V4ZnInN2 (space group P-6m2) / SevenNet-0 (machine-learned potential) / bulk elastic modulus 124 GPa
tetragonal Ta2NbIrNi2 (space group I4mm, No. 107) / DFT (PBEsol) / bulk elastic modulus 239 GPa
orthorhombic ordered Hf0.5Zr0.5O2 (space group Pmn2_1, No. 31) / DFT (PBEsol) / bulk elastic modulus 255 GPa
Na2AuCuTe2 (space group P-6m2) / DFT (PBEsol) / bulk elastic modulus 36 GPa
orthorhombic Zr5Cr (space group Cmmm, No. 65) / DFT (PBEsol) (remark: doubtful: it relaxed to a cell whose proportions differ from the given one's by over 8%) / bulk elastic modulus 105 GPa
ScHfZr3 (space group Cm) / DFT (PBEsol) / bulk elastic modulus 89 GPa
tetragonal TiPtCu2 (space group P4/mmm, No. 123) / SevenNet-l3i5 (machine-learned potential) / bulk elastic modulus 144 GPa
CaCu2Ga3 (space group P6/mmm) / PET-OMAD-S (machine-learned potential) / bulk elastic modulus 75 GPa
Hf2GaAl3 (space group R-3m) / PET-MAD-S 1.6 (machine-learned potential) / bulk elastic modulus 119 GPa
Sc2Ru3Sn (space group Cmmm) / DFT (PBEsol) / bulk elastic modulus 175 GPa
monoclinic Hg2MgZn3S4Se2 (space group Pm, No. 6) / MACE-MPA-0+D3(BJ) (machine-learned potential) / bulk elastic modulus 59 GPa
rhombohedral CaZrO3 (space group R3c, No. 161) / rigid-ion Morse (force field) / bulk elastic modulus 184 GPa; vs experimental value: CaZrO3 (GdFeO3-type perovskite, Pnma): bulk modulus = 154 GPa (isothermal, from high-pressure compression)
orthorhombic Lu3GeSe2 (space group Immm, No. 71) / PET-OMAD-S (machine-learned potential) / bulk elastic modulus 69 GPa
orthorhombic Na2Li4PSb (space group Pmm2, No. 25) / DFT (PBEsol) / bulk elastic modulus 22 GPa
trigonal TeAsCl (space group P3m1, No. 156) / PET-MAD-S 1.6+D3(BJ) (machine-learned potential) / bulk elastic modulus 28 GPa
NbWS2Te2 (space group P-6m2) / rVV10 / bulk elastic modulus 46 GPa
chalcopyrite CuInSe2 / PET-OMAD-S (machine-learned potential) / bulk elastic modulus 60 GPa; vs experimental value: bulk modulus = 72 GPa (X-ray diffraction in a diamond anvil cell)
cubic Mg6ZrS8 (space group Fm-3m, No. 225) / DFT (PBEsol) / bulk elastic modulus 67 GPa
orthorhombic GaAs (space group Cmc2_1, No. 36) / PET-OMAD-S (machine-learned potential) / bulk elastic modulus 65 GPa; vs experimental value: GaAs (F-43m): bulk modulus = 76 GPa (polycrystal, 298 K)
Rb2NaTlI4 (space group P2/m) / DFT-LDA / bulk elastic modulus 18 GPa
rhombohedral Hf2PdAl3 (space group R-3m, No. 166) / MACE-MPA-0 (machine-learned potential) / bulk elastic modulus 136 GPa
monoclinic Co2PdNi2 (space group C2/m, No. 12) / SevenNet-0 (machine-learned potential) / bulk elastic modulus 206 GPa
rhombohedral Bi6O8S (space group R-3, No. 148) / SevenNet-0 (machine-learned potential) / bulk elastic modulus 19 GPa
FePdP (space group P4/nmm) / SevenNet-l3i5 (machine-learned potential) / bulk elastic modulus 223 GPa
tetragonal SrMg4Ge3 (space group P4/mmm, No. 123) / DFT (PBEsol) / bulk elastic modulus 52 GPa
AuSnSb (space group F-43m) / DFT (PBEsol) / bulk elastic modulus 79 GPa
tetragonal BaSr2Mg (space group P4/mmm, No. 123) / hybrid DFT (HSE06) / bulk elastic modulus 13 GPa
rhombohedral TaZrMoP3 (space group R3, No. 146) / PET-OMAD-S (machine-learned potential) / bulk elastic modulus 180 GPa
tetragonal Sc2SbSe (space group P4/mmm, No. 123) / PET-OMAD-S (machine-learned potential) / bulk elastic modulus 78 GPa
tetragonal Ta3W2Ti (space group P4/mmm, No. 123) / PET-OMat-S (machine-learned potential) / bulk elastic modulus 189 GPa
orthorhombic MgCdZn4O6 (space group Pmm2, No. 25) / DFT (PBEsol) / bulk elastic modulus 133 GPa
trigonal Pt2CuAl6 (space group P-3m1, No. 164) / PET-OMAD-S (machine-learned potential) / bulk elastic modulus 110 GPa